Simulation summary

When ZnMg$_2$O$_3$ (C2/m, no. 12) (+1.5% (001) biaxial strain) is calculated with rigid-ion Morse (force field), the energy relative to the unstrained cell is 4.508 meV/atom and the mean in-plane stress, positive in tension is 5.036 GPa. We ran MACE-MPA-0 (machine-learned potential) on MgHgTe$_2$ (P6$_3$mc, no. 186) and found that its shear modulus (Hill average) is 13.31 GPa, its Young's modulus (Hill average) is 35.34 GPa, its elastic constant C11 is 55.69 GPa, its elastic constant C12 is 28.55 GPa, its elastic constant C13 is 20.63 GPa and its elastic constant C33 is 56.92 GPa. We ran LAK on B27 titanium monosilicide (remark: doubtful: it includes the strain energy of another functional's geometry) and found that its energy of formation is -0.72 eV per atom. Experiment gives it a formation enthalpy of -39.2 kcal/mol (298 K). We ran DFT (PBEsol) on Zr$_2$SrBaO$_6$ (Amm2, no. 38) (+1.5% (100) biaxial strain) and found that its hole mass (harmonic mean over directions) is 1.388 m_e, its energy relative to the unstrained cell is 6.017 meV/atom and its mean in-plane stress, positive in tension is 4.487 GPa. We ran DFT (LDA) on rock-salt ZnO (Fm-3m) and found that its density is 7.165 g/cm³, its mean distance to the nearest neighbour is 2.113 Å, its lattice constant a is 4.225 Å and its mean distance from the Zn site to its 6 nearest neighbours is 2.113 Å. Measurements on ZnO (Fm-3m) find a density of 6.91 g/cm³ (rock salt) and a = 4.28 Å (powder, energy-dispersive synchrotron X-ray diffraction). We ran DFT (PBEsol) on niobium mononitride (Fm$\bar{3}$m, no. 225) and found that its density of states within about 0.2 eV of the Fermi level is 0.475 states/eV per atom and its mean Fermi velocity is 8.610 10⁵ m/s. We ran DFT (PBE) on Be2Cr (P63/mmc) (remark: doubtful) and found that its density of states within about 0.4 eV of the Fermi level is 0.378 states/eV per atom. When ZrSSe (P$\bar{3}$m1, no. 164) is calculated with DFT (PBE), the theoretical band gap is 0.00 eV. As measured, ZrSSe (P-3m1) has a band gap of 1.46 eV (single crystal, n-type, approximate). We ran vdW-DF-C09 on SnSi2CGe2 (P3m1) and found that its density of states within about 0.2 eV of the Fermi level is 0.275 states/eV per atom. When rock-salt scandium mononitride (Fm$\bar{3}$m, no. 225) is calculated with DFT (LDA), the volume is 10.9 Å³ per atom. When it is measured, the volume is 10.94 Å³/atom (diffraction). We ran PET-OMat-S (machine-learned potential) on Cd2AsBr (#156) and found that its volume is 33.2 Å³ per atom. When Mg2SmNd (Fm-3m) is calculated with DFT (PBEsol), the net moment is 2.56 μB per atom. We ran PET-OMat-S (machine-learned potential) on SnNiCu$_2$ (Amm2, no. 38) and found that its volume is 13.8 Å³ per atom. In experiments on SnNiCu2 (Fm-3m), the volume is 13.26 Å³/atom (diffraction). We ran DFT (PBEsol) on α-cristobalite silicon dioxide (P4$_1$2$_1$2, no. 92) (uniaxial strain ∥ [110]: -1%) and found that its volume is 14.8 Å³ per atom. As measured, unstrained SiO2 (P41212) has a volume of 14.36 Å³/atom (301 K, diffraction). We ran rigid-ion Morse (force field) on Zn$_3$MgO$_4$ (Pmm2, no. 25) (+1.5% (001) biaxial strain) and found that its energy relative to the unstrained cell is 1.115 meV/atom and its mean in-plane stress, positive in tension is 0.961 GPa. When Pd2GeSi (Cm) is calculated with PET-OMat-S (machine-learned potential), the shear modulus (Hill average) is 45.31 GPa and the Young's modulus (Hill average) is 122.0 GPa. We ran DFT (PBEsol) on CsLuC2O6 (C2/c) (at 20 GPa) and found that its volume is 11.1 Å³ per atom. We ran r²SCAN+D3(BJ) on AlGa$_2$P$_3$ (I$\bar{4}$m2, no. 119) and found that its hole mass (harmonic mean over directions) is 0.274 m_e, its shear modulus (Hill average) is 54.71 GPa, its Young's modulus (Hill average) is 137.3 GPa, its elastic constant C11 is 176.8 GPa and its elastic constant C12 is 35.46 GPa. We ran DFT (PBE) on Pt$_2$GeSi (Pmc2$_1$, no. 26) and found that its volume is 16.2 Å³ per atom. We ran DFT (LDA) on MnIr (P4/mmm, no. 123) (uniaxial strain ∥ [110]: -1.5%) and found that its volume is 12.1 Å³ per atom. In experiments on unstrained MnIr (P4/mmm), the volume is 13.53 Å³/atom (diffraction). When NbTa$_2$VO$_8$ (Pmmm, no. 47) is calculated with DFT (PBEsol), the density of states within about 0.4 eV of the Fermi level is 0.486 states/eV per atom, the spin polarisation near the Fermi level is 40.54 % and the largest spin moment on one atom is 1.505 μB. When La2MoSbSe2 (P-4m2) is calculated with DFT (PBE), the density of states within about 0.2 eV of the Fermi level is 0.816 states/eV per atom. We ran DFT (r2SCAN) on Na2LiOs2O6 (R-3) (remark: doubtful: it includes the strain energy of another functional's geometry) and found that its energy of formation is -1.41 eV per atom. When Zn$_2$SSe (P$\bar{6}$m2, no. 187) (at 4 GPa) is calculated with DFT (PBEsol), the volume is 16.6 Å³ per atom. We ran MACE-MPA-0 (machine-learned potential) on CeLaBr$_6$ (P$\bar{6}$, no. 174) (uniaxial strain ∥ [0001]: +1.5%) and found that its volume is 31.7 Å³ per atom. We ran PBE+D3(BJ) on zinc silicon nitride (P$\bar{6}$m2, no. 187) and found that its lattice constant a is 3.141 Å, its lattice constant c is 5.394 Å, its density is 4.378 g/cm³ and its mean distance to the nearest neighbour is 1.813 Å. We ran DFT (PBEsol) on SbGaN2 (P3m1) and found that its volume is 15.8 Å³ per atom. When NbTaK$_2$O$_6$ (Pmm2, no. 25) is calculated with WC, the mean electron mass is 0.40 electron masses. When zirconium titanate (P2/c, no. 13) ((010) plane strained biaxially by +2%, remaining dimensions unchanged) is calculated with BLYP (remark: doubtful: it includes the strain energy of another functional's geometry), the energy relative to the unstrained cell is -21.32 meV/atom. When Co5Ni (P2/m) is calculated with WC, the density of states within about 0.2 eV of the Fermi level is 1.084 states/eV per atom, the spin polarisation near the Fermi level is -71.51 % and the largest spin moment on one atom is 1.699 μB. We ran DFT (PBEsol) on calcite-type indium orthoborate (R$\bar{3}$c, no. 167) (-1.5% (10$\bar{1}$0) biaxial strain) and found that its hole mass (harmonic mean over directions) is 1.452 m_e, its energy relative to the unstrained cell is 4.034 meV/atom and its mean in-plane stress, positive in tension is -3.954 GPa. When Hf2ZrTiO8 (P-42m) (+0.75% biaxial strain in the (001) plane) is calculated with DFT (PBEsol), the theoretical band gap is 3.42 eV.